Crystal	Symmetry	System	Method	Remark	Result	experiment
Ag8Cd	No. 139	-	PET-MAD-S 1.6 (machine-learned potential)	-	elastic constant C44 41.11 GPa; Poisson's ratio (Hill average) 0.345; longitudinal speed of sound in a polycrystal 3.444 km/s; transverse speed of sound in a polycrystal 1.675 km/s; elastic Debye temperature 214.9 K	-
SrAl2SnO6	No. 164	-	MACE-MPA-0+D3(BJ) (machine-learned potential)	-	elastic constant C44 91.19 GPa; Poisson's ratio (Hill average) 0.358	-
Mn5CoNi	No. 160	-	PET-OMat-S (machine-learned potential)	-	elastic constant C44 76.86 GPa; Poisson's ratio (Hill average) 0.174; longitudinal speed of sound in a polycrystal 5.069 km/s; transverse speed of sound in a polycrystal 3.186 km/s; elastic Debye temperature 471.4 K	-
Co2Sn3	No. 194	-	PET-OMat-S (machine-learned potential)	-	elastic constant C44 62.68 GPa; Poisson's ratio (Hill average) 0.324; longitudinal speed of sound in a polycrystal 4.200 km/s; transverse speed of sound in a polycrystal 2.143 km/s; elastic Debye temperature 268.5 K	-
Nb2CrRh	No. 123	-	PET-OMat-S (machine-learned potential)	-	elastic constant C44 49.19 GPa; Poisson's ratio (Hill average) 0.384; longitudinal speed of sound in a polycrystal 5.500 km/s; transverse speed of sound in a polycrystal 2.384 km/s; elastic Debye temperature 321.0 K	-
Ga3AlAs3Sb	No. 160	-	PET-OMat-S+D3(BJ) (machine-learned potential)	-	elastic constant C44 31.13 GPa; Poisson's ratio (Hill average) 0.259; Vickers hardness (empirical estimate) 5.347 GPa; longitudinal speed of sound in a polycrystal 4.683 km/s; transverse speed of sound in a polycrystal 2.670 km/s; elastic Debye temperature 304.8 K	-
indium mononitride	-	-	PBEsol	-	elastic constant C44 47.80 GPa; Poisson's ratio (Hill average) 0.324; Vickers hardness (empirical estimate) 8.146 GPa; longitudinal speed of sound in a polycrystal 5.476 km/s; transverse speed of sound in a polycrystal 2.796 km/s; elastic Debye temperature 374.1 K	Vickers hardness = 11.2 GPa, Debye temperature = 660 K (298 K); InN (P63mc): C44 = 55 GPa (film, grazing-incidence inelastic x-ray scattering)
NbCo4Pt	No. 216	-	PBEsol	-	elastic constant C44 102.7 GPa; largest spin moment on one atom 1.229 μB; Poisson's ratio (Hill average) 0.305; longitudinal speed of sound in a polycrystal 5.516 km/s; transverse speed of sound in a polycrystal 2.921 km/s; elastic Debye temperature 423.9 K	-
FeCu7	No. 139	-	EAM (force field)	-	elastic constant C44 74.52 GPa; Poisson's ratio (Hill average) 0.354; longitudinal speed of sound in a polycrystal 4.694 km/s; transverse speed of sound in a polycrystal 2.229 km/s; elastic Debye temperature 327.4 K	-
Ga3AlSe2S2	No. 156	-	SevenNet-l3i5+D3(BJ) (machine-learned potential)	-	elastic constant C44 6.81 GPa; Poisson's ratio (Hill average) 0.300	-
HfZrAg	No. 129	-	PET-MAD-S 1.6 (machine-learned potential)	-	elastic constant C44 73.15 GPa; Poisson's ratio (Hill average) 0.309; longitudinal speed of sound in a polycrystal 3.999 km/s; transverse speed of sound in a polycrystal 2.104 km/s; elastic Debye temperature 254.3 K	-
InGa3B3As7	No. 160	-	PET-MAD-S 1.6 (machine-learned potential)	-	elastic constant C44 46.70 GPa; Poisson's ratio (Hill average) 0.236; Vickers hardness (empirical estimate) 7.887 GPa; longitudinal speed of sound in a polycrystal 5.295 km/s; transverse speed of sound in a polycrystal 3.113 km/s; elastic Debye temperature 382.4 K	-
α′-Ag3In	-	-	optPBE-vdW	-	elastic constant C44 31.10 GPa; Poisson's ratio (Hill average) 0.384; longitudinal speed of sound in a polycrystal 3.237 km/s; transverse speed of sound in a polycrystal 1.406 km/s; elastic Debye temperature 176.2 K	-
AgSbO2	No. 166	-	HSE06	-	elastic constant C44 -0.46 GPa	-
TiCuPtAl	No. 216	-	SevenNet-0 (machine-learned potential)	doubtful: it relaxed to a cell whose proportions differ from the given one's by over 8%	elastic constant C44 36.92 GPa; Poisson's ratio (Hill average) 0.444	-
InSbSe2	P4/mmm	-	GAM	doubtful: the cell is unstable against strain in DFT	elastic constant C44 15.12 GPa; Poisson's ratio (Hill average) 0.362; longitudinal speed of sound in a polycrystal 3.116 km/s; transverse speed of sound in a polycrystal 1.448 km/s; elastic Debye temperature 158.3 K	-
Pb6Si3C	No. 160	-	PET-MAD-S 1.6 (machine-learned potential)	-	elastic constant C44 17.78 GPa; Poisson's ratio (Hill average) 0.345; longitudinal speed of sound in a polycrystal 2.997 km/s; transverse speed of sound in a polycrystal 1.458 km/s; elastic Debye temperature 156.8 K	-
MnRu2Al3	No. 123	-	r2SCAN	doubtful	elastic constant C44 114.4 GPa; orbital moment of the most magnetic element 0.019 μB; Poisson's ratio (Hill average) 0.225; longitudinal speed of sound in a polycrystal 6.712 km/s; transverse speed of sound in a polycrystal 3.997 km/s; elastic Debye temperature 552.4 K	-
Co2MgSi	No. 225	-	r2SCAN	-	elastic constant C44 123.3 GPa; Poisson's ratio (Hill average) 0.254; longitudinal speed of sound in a polycrystal 7.280 km/s; transverse speed of sound in a polycrystal 4.181 km/s; elastic Debye temperature 618.0 K	-
Ta4Co	No. 87	-	MACE-MPA-0 (machine-learned potential)	-	elastic constant C44 44.53 GPa; Poisson's ratio (Hill average) 0.395; longitudinal speed of sound in a polycrystal 4.071 km/s; transverse speed of sound in a polycrystal 1.698 km/s; elastic Debye temperature 224.2 K	-
TaNbZn6	P4/mmm	-	SevenNet-l3i5 (machine-learned potential)	-	elastic constant C44 58.93 GPa; Poisson's ratio (Hill average) 0.356; longitudinal speed of sound in a polycrystal 4.592 km/s; transverse speed of sound in a polycrystal 2.170 km/s; elastic Debye temperature 292.8 K	-
CdHgSe2	No. 160	-	Stillinger-Weber (force field)	-	elastic constant C44 21.84 GPa; Poisson's ratio (Hill average) 0.299; longitudinal speed of sound in a polycrystal 3.486 km/s; transverse speed of sound in a polycrystal 1.867 km/s; elastic Debye temperature 204.6 K	-
HfRhPdZn	No. 119	-	PET-OMat-S (machine-learned potential)	-	elastic constant C44 77.03 GPa; Poisson's ratio (Hill average) 0.344; longitudinal speed of sound in a polycrystal 4.528 km/s; transverse speed of sound in a polycrystal 2.208 km/s; elastic Debye temperature 294.2 K	-
WCu8	No. 139	fixed WNi8 cell	PET-OMat-S (machine-learned potential)	-	elastic constant C44 110.9 GPa; Poisson's ratio (Hill average) 0.391; longitudinal speed of sound in a polycrystal 5.391 km/s; transverse speed of sound in a polycrystal 2.281 km/s; elastic Debye temperature 342.7 K	-